{"formula": "V₃Ta₂", "sg": "#69", "case": "under 12 GPa", "xc": "rev-vdW-DF2", "volume [Å³ per atom]": 14.4}
{"formula": "Cu₂MgGeSe₄", "sg": "#121", "case": "uniaxial [001] strain of +3%, laterally clamped", "xc": "LDA+U", "calculated band gap [eV]": 0.24}
{"formula": "Pt₂SnHfSe₈", "sg": "#10", "xc": "vdW-DF-cx", "ΔHf [eV per atom]": -0.58}
{"formula": "Ba₄SbSe₂Br", "sg": "#139", "xc": "PBEsol", "volume [Å³ per atom]": 37.4}
{"formula": "In₂Cu₂SO₃", "sg": "#8", "xc": "HSE06", "calculated band gap [eV]": 1.32}
{"formula": "chalcopyrite MgSiAs₂", "xc": "mBEEF", "ΔHf [eV per atom]": -0.42}
{"formula": "GaTa₂C", "sg": "#160", "xc": "HSE06", "volume [Å³ per atom]": 14.1}
{"formula": "HgNa₃F₆", "sg": "#146", "xc": "HSE12s", "remark": "doubtful: the average over energy may be far from the value at the Fermi level itself, and can even change the other way", "DOS near EF (about ±0.2 eV) [states/eV per atom]": 0.995}
{"formula": "ZrSnCl₆", "sg": "#148", "case": "+1.6% uniaxial deformation along [0001]", "xc": "HSE06", "calculated direct gap Eg,dir [eV]": 3.388, "strain energy per atom [meV per atom]": 0.450, "uniaxial tensile stress (negative in compression) [GPa]": 0.306}
{"formula": "GaIn₂NAs₂", "sg": "#119", "xc": "PET-MAD-S 1.6 (machine-learned potential)", "K0 [GPa]": 77}
{"formula": "MgLi₂SiSe₄", "sg": "#82", "xc": "PBEsol", "remark": "without LO-TO splitting", "top zone-centre optical mode [cm^-1]": 411}
{"formula": "wurtzite ZnSe", "sg": "#186", "xc": "r2SCAN", "average κL at 300 K [W/(m K)]": 17.69, "lattice thermal conductivity κ⊥ (normal to c) at 300 K [W/(m K)]": 17.36, "κph ∥ c at 300 K [W/(m K)]": 18.36, "Tr(κL)/3 at 300 K with zero isotopic mass variance [W/(m K)]": 18.71, "lab value": "ZnSe (F-43m): thermal conductivity 18 W/(m K) (polycrystal, CVD); ZnSe (cubic, F-43m): thermal conductivity 18 W/(m K) (single crystal)"}
{"formula": "Gd₂Si₂O₇", "sg": "#12", "case": "+1.5% isotropic strain within the (100) plane", "xc": "r2SCAN", "remark": "without LO-TO splitting", "top zone-centre optical mode [cm^-1]": 1071}
{"formula": "Hg₃BeTe₄", "sg": "#156", "xc": "SevenNet-0 (machine-learned potential)", "ΔHf [eV per atom]": -0.18}
{"formula": "BaO", "sg": "#194", "case": "input structure: wurtzite (B4)", "xc": "PBEsol", "volume [Å³ per atom]": 24.1}
{"formula": "Si2Sb2TeSe5", "sg": "P1", "case": "at 1 GPa", "xc": "LDA", "calculated band gap [eV]": 0.37}
{"formula": "ordered PtGeTe₀.₇₅S₀.₂₅", "sg": "#146", "xc": "PBEsol", "K0 [GPa]": 130}
{"formula": "NbVAu2", "sg": "P4/mmm", "xc": "mBEEF", "calculated band gap [eV]": 0.00}
{"formula": "GaCsH₂", "sg": "#63", "xc": "RS-DDH", "calculated band gap [eV]": 1.72}
{"formula": "PdSc₃N", "sg": "#140", "xc": "PBEsol", "ΔHf [eV per atom]": -1.20}
{"formula": "Ca₃Al₂GaSi₂NbO₁₄", "sg": "#5", "xc": "r2SCAN+D3(BJ)", "remark": "doubtful: it includes the strain energy of another functional's geometry", "ΔHf [eV per atom]": -3.17}
{"formula": "ZrMgO₃", "sg": "#148", "xc": "WC", "volume [Å³ per atom]": 11.7}
{"formula": "LiAgCaPbBr6", "sg": "R3", "xc": "PBEsol", "static dielectric constant ε0": 11.5}
{"formula": "thortveitite (Sc₂Si₂O₇)", "case": "+0.5% uniaxial deformation along [001]", "xc": "r2SCAN", "lattice constant a [Å]": 6.506, "b-axis length [Å]": 8.482, "lattice parameter c [Å]": 4.712, "calculated density [g/cm3]": 3.381, "avg. NN distance rNN [Å]": 1.709, "min. Si–1NN distance [Å]": 1.611, "lab value": "Sc2Si2O7 (C2/m): a = 6.503, b = 8.498, c = 4.682 Å (structure refinement, on the paper's own axes); unstrained Sc2Si2O7 (C2/m): density 3.39 g/cm³"}